Calculated properties

RPBE predicts that rhombohedral ScInO3 [R-3] has a calculated smallest direct gap of 3.814 eV. DFT-PBE gives the (110) β-LiAg surface [Pm-3m] (8.8 Å thin film) (remark: doubtful) a density of states within about 0.2 eV of the Fermi level of 0.321 states/eV per atom. DFT-PBEsol gives Ta on the Zr site (Ta_Zr) in trigonal ZrSn2S6 [P-3m1] (1-in-4 replacement) (remark: doubtful) a net spin moment of the cell of 0.333 μB and a largest spin moment on one atom of 0.100 μB. When Ta3N5 (Cmcm) is measured, the volume is 12.82 Å³/atom (diffraction). PET-OMAD-S (machine-learned potential) gives orthorhombic tantalum(V) nitride (Ta3N5) [Cmcm] a volume of 12.7 Å³/atom. As measured, NiAl (Pm-3m) has a volume of 11.96 Å³/atom (diffraction). DFT-r2SCAN gives B2 nickel monoaluminide a volume of 11.7 Å³/atom. DFT-PBEsol gives the (100) monoclinic gallium oxide surface (17.9 Å thin film) a surface energy of 0.59 J/m2. rSCAN gives tetragonal Ba2S3 [I41md] (remark: doubtful: it includes the strain energy of another functional's geometry) a formation energy of -1.92 eV/atom. DFT-r2SCAN predicts that a neutral Mg vacancy (V_Mg) in C15 MgCu2 (24-atom simulation cell, Mg-rich chemical potentials) has a formation energy of 1.61 eV.